According to r2SCAN, hexagonal TaWMoP₃ [#174] has a density of states within about 0.2 eV of the Fermi level of 0.301 states/eV per atom.
According to PBEsol, LiPd4HgAl2 [R-3m] has a density of states within about 0.2 eV of the Fermi level of 0.364 states/eV per atom.
According to PBEsol, tetragonal Ba₂RuTaO₆ [#123] has a density of states within about 0.2 eV of the Fermi level of 0.306 states/eV per atom, a spin polarisation near the Fermi level of -27.19 % and a largest spin moment on one atom of 0.712 μB.
At the revPBE level, CoPd [R-3m] shows a density of states within about 0.2 eV of the Fermi level of 1.069 states/eV per atom, a mean Fermi velocity of 3.609 10⁵ m/s, a spin polarisation near the Fermi level of -74.21 % and a largest spin moment on one atom of 1.946 μB. In the lab, CoPd (alloy, Fm-3m) shows an ordered moment of 2 μB (for Co, neutron diffuse scattering).
At the PBE level, orthorhombic Al₄NAs₃ [#38] shows a density of states within about 0.2 eV of the Fermi level of 0.112 states/eV per atom.
According to LDA, tetragonal PtFeCo₃Ni₃ [#99] has a density of states within about 0.2 eV of the Fermi level of 1.199 states/eV per atom, a spin polarisation near the Fermi level of -62.47 % and a largest spin moment on one atom of 2.657 μB.
At the rev-vdW-DF2 level, tetragonal MnSe (manganese monoselenide) [#129] (on the lattice of FeSe) shows a density of states within about 0.2 eV of the Fermi level of 0.539 states/eV per atom, a mean Fermi velocity of 2.889 10⁵ m/s, a spin polarisation near the Fermi level of 6.60 %, a largest spin moment on one atom of 1.489 μB, a Drude plasma energy (mean over directions) of 2.800 eV and a Drude plasma energy (in the basal plane) of 3.357 eV.
At the r2SCAN+rVV10 level, tetragonal Ta₃Si₅ [#123] shows a density of states within about 0.2 eV of the Fermi level of 0.735 states/eV per atom.
At the PBE level, tetragonal La₂RuAlO₆ [#87] (+1% biaxial strain in the (001) plane, other dimensions held) shows a density of states within about 0.2 eV of the Fermi level of 0.429 states/eV per atom, a spin polarisation near the Fermi level of -90.83 % and a largest spin moment on one atom of 0.688 μB.
According to vdW-DF-C09, trigonal CuGeSb₂Te₅ [#156] (-1.5% uniaxial strain along [1-100], other dimensions held) has a density of states within about 0.2 eV of the Fermi level of 0.444 states/eV per atom.
According to PBE, B2 CoFe [Pm-3m] has a density of states within about 0.2 eV of the Fermi level of 0.689 states/eV per atom, a mean Fermi velocity of 3.995 10⁵ m/s, a spin polarisation near the Fermi level of -55.17 % and a largest spin moment on one atom of 2.788 μB. When it is measured, the ordered moment is 3.05 μB (ordered CsCl type, for Fe, approximate).
According to PBE, monoclinic Ti₂GaSeS₂ [#5] (+2.4% uniaxial strain along [010]) has a density of states within about 0.2 eV of the Fermi level of 0.664 states/eV per atom, an energy relative to the unstrained cell of 2.245 meV/atom and a uniaxial stress, positive in tension of 1.560 GPa.